## CdHgZn2Se4 in P-42m
vdW-DF2 results
cell volume per atom: 29.2 Å³/atom

## LaZnSi in P4/nmm
HSE06 results
cell volume per atom: 23.3 Å³/atom

## Cu10AgAu in C2/m
PBEsol results
cell volume per atom: 12.3 Å³/atom

## VNi2Si2 in I4/mmm
HSE06 results
cell volume per atom: 12.2 Å³/atom

## GaBP2 in Cm
PBEsol+D3 results
cell volume per atom: 15.4 Å³/atom

## Tl3TeCl in C2/m
r2SCAN+rVV10 results
cell volume per atom: 34.2 Å³/atom

## Ba2La2O2S3 in C2/m
SevenNet-0 (machine-learned potential) results
cell volume per atom: 26.7 Å³/atom

## LaY2Ga in P4/mmm
PET-MAD-S 1.6 (machine-learned potential) results
cell volume per atom: 29.3 Å³/atom

## B19 WIr, under biaxial strain of +0.8% in the (001) plane
r2SCAN results
cell volume per atom: 15.0 Å³/atom
lab value: unstrained WIr (Pmma): volume = 14.78 Å³/atom (diffraction)

## Al4BAs5 in R3m
GFN1-xTB (tight binding) results
cell volume per atom: 20.0 Å³/atom

## Cu2Al2SeS3 in C2, [010] axis strained uniaxially by +2%
B3PW91 results
cell volume per atom: 19.6 Å³/atom

## Mg2Ta2Ti in I4/mmm
HSE06 results
cell volume per atom: 18.9 Å³/atom

## ordered Si0.125Ge0.875 in P-4m2, under an applied pressure of 4 GPa
r2SCAN results
cell volume per atom: 21.4 Å³/atom

## NaMnO2 in P2/c
HISS results
cell volume per atom: 10.7 Å³/atom
lab value: NaMnO2 (C2/m): volume = 10.70 Å³/atom (diffraction)

## Ca3SnF2 in Cmcm, under biaxial strain of +0.8% in the (001) plane
PBEsol results
cell volume per atom: 22.6 Å³/atom

## ordered Mg0.75Zn0.25Se in P-43m
r2SCAN results
cell volume per atom: 25.3 Å³/atom

## Ti3Pt4 in I4/mmm, [100] axis strained uniaxially by +1.6%
BEEF-vdW results
cell volume per atom: 16.3 Å³/atom

## Mg2YNbO6 in R3
SevenNet-0 (machine-learned potential) results
cell volume per atom: 12.1 Å³/atom

## Pt7Cu in Fm-3m
BEEF-vdW results
cell volume per atom: 15.5 Å³/atom
lab value: volume = 14.77 Å³/atom (diffraction)

## CoCu in P63/mmc
HSE12 results
cell volume per atom: 11.8 Å³/atom

## Ga3BP4 in P-4m2
PBEsol results
cell volume per atom: 17.7 Å³/atom

## Mg2CdZnS4 in Amm2
r2SCAN results
cell volume per atom: 22.5 Å³/atom

## AgHg2InSe4 in I-42m, under biaxial strain of -2% in the (001) plane
r2SCAN+D3(BJ) results
cell volume per atom: 28.1 Å³/atom

## BaRu2BP in I4mm
r2SCAN results
cell volume per atom: 18.8 Å³/atom

## Zn2TiO4 in Pbam
PBEsol results
cell volume per atom: 10.6 Å³/atom
lab value: Zn2TiO4 (P4322): volume = 10.81 Å³/atom (diffraction)

## K2HfCl2Br4 in C2/m
SevenNet-l3i5 (machine-learned potential) results
cell volume per atom: 34.1 Å³/atom

## ordered Sn0.5Ge1.5C in P3m1, under biaxial strain of -0.8% in the (0001) plane
r2SCAN results
cell volume per atom: 16.8 Å³/atom

## PdCuZn2 in P4/mmm
AM05 results
cell volume per atom: 13.1 Å³/atom

## B2 RhAl in Pm-3m, under biaxial strain of -1% in the (111) plane
PBEsol results
cell volume per atom: 13.0 Å³/atom

## Sr2ZnBiAs in Cmc2_1
r2SCAN+D4 results
cell volume per atom: 30.7 Å³/atom

## BiSbSe3 in R3m, under an applied pressure of 3 GPa
rVV10 results
cell volume per atom: 27.3 Å³/atom

## La2PtZnN in P4/mmm
r2SCAN results
cell volume per atom: 20.7 Å³/atom